GLLB-SC run on orthorhombic BN (Fmm2) finished: harmonic mean of the directional hole effective masses = 1.010 m_e
revTPSS run on monoclinic ordered Sn₀.₅Si₀.₅O₂ (P2₁), Bi atom occupying a Sn lattice site, 1 in 4 finished: net spin magnetization integrated over the cell = 1 Bohr magnetons, largest local spin magnetic moment μ_spin = 0.184 Bohr magnetons
AM05 run on hexagonal Ti₄InAlC₂ (P-6m2), B atom occupying a C lattice site, 1 in 8 finished: average DOS within approximately ±0.4 eV of the Fermi level = 0.402 states/eV per atom
r²SCAN run on TiSnS₂Se₂, 2D sheet finished: calculated band gap = 0.00 eV
PBE run on rhombohedral InAlNSb (11-20) surface (R3m), 5.9 Å film (remark: doubtful) finished: work function = 4.73 eV
HSE06@PBE run on ε-InSe (P-6m2), 2D sheet, 3 layers finished: calculated minimum direct band gap = 1.430 eV; vs lab value: InSe (P-6m2): optical gap = 1.9 eV (film, 2 layers, 300 K, photoluminescence)
PET-MAD-S 1.6+D3(BJ) (machine-learned potential) run on cotunnite-type ThS₂ (001) surface, 4.3 Å film finished: surface energy = 0.49 J m⁻²
PBEsol run on rhombohedral CaPbS₂ (11-20) surface (R-3m), 6.1 Å film finished: VBM depth below vacuum = 3.91 eV
HSE06 run on hexagonal RbSrCO₃F (11-20) surface (P-6m2), 5.3 Å film finished: VBM depth below vacuum = 6.38 eV
PBEsol run on monoclinic ordered FeTe₁.₅S₀.₅ (Pm) finished: ρ = 7.827 g cm⁻³, mean nearest-neighbour distance = 2.395 Å, a-axis length = 5.011 Å, b = 3.731 Å, c lattice constant = 5.981 Å, conventional-cell β = 92.46 deg
PBEsol run on ZnSe, film, in (110) orientation,, about 10 Å thick, with O for the outermost Se finished: mean nearest-neighbour distance = 2.173 Å, thickness between the outermost atoms = 6.707 Å, nearest-neighbor distance between a substituted site and the rest of the film = 1.930 Å
PBE run on LiPd2Sn (Fm-3m), Pt substituting for Pd, 1 in 16 finished: a-axis length = 6.351 Å, ⟨dNN⟩ (dopant site, 8-fold coordination) = 2.744 Å, lattice volume change on a per-atom basis = 0.019 %
LDA run on c-Si (111) surface, 9.4 Å film, hydrogen-capped finished: surface energy γ relative to the bulk crystal and gas-phase H₂ = 0.010 J m⁻²
MACE-MPA-0 (machine-learned potential) run on monoclinic ScNbAlGaSb₂ (Cm) finished: cell volume per atom = 20.0 Å³ per atom
LDA run on orthorhombic ordered In₀.₂₅Al₀.₇₅As (Amm2), neutral In vacancy defect, 32-atom cell finished: calculated energy separation between the highest filled and lowest empty states = 0.000 eV
MACE-MPA-0 (machine-learned potential) run on ScGaO3 (R32) finished: compression modulus = 177 GPa
r²SCAN run on tetragonal SrHfO₃ (I4/mcm) finished: cell volume per atom = 13.6 Å³ per atom
LDA run on trigonal VSSe (P3m1), 2D sheet, 2 layers finished: calculated band gap = 0.00 eV
LDA run on tetragonal SrTiO₃ finished: average electron effective mass = 0.58 m_e; vs lab value: electron mass = 1.5 m_e (single crystal, quantum oscillations)
PET-OMat-S (machine-learned potential) run on trigonal Hf₂S₂SeTe (P3m1), neutral Se vacancy defect, 24-atom cell, from the pure elements (remark: doubtful: it includes the strain energy of another functional's geometry) finished: E_form = 3.37 eV
PBEsol run on orthorhombic GaAl₂P₃ (010) surface (Imm2), 5.8 Å film finished: VBM depth below vacuum = 5.53 eV
HSE06 run on InSb-I (110) surface, 11.5 Å film finished: VBM depth below vacuum = 4.90 eV; vs lab value: ionisation energy = 4.84 eV (single crystal, (110) face, 1x1 surface)
EAM (force field) run on trigonal CoNi₂ (P-3m1) finished: cell volume per atom = 11.1 Å³ per atom
LDA run on Sn4S5Se3 (Cm), neutral Se vacancy (site 2 of 3), 24-atom cell, from the pure elements (remark: doubtful: it includes the strain energy of another functional's geometry) finished: E_form = 1.38 eV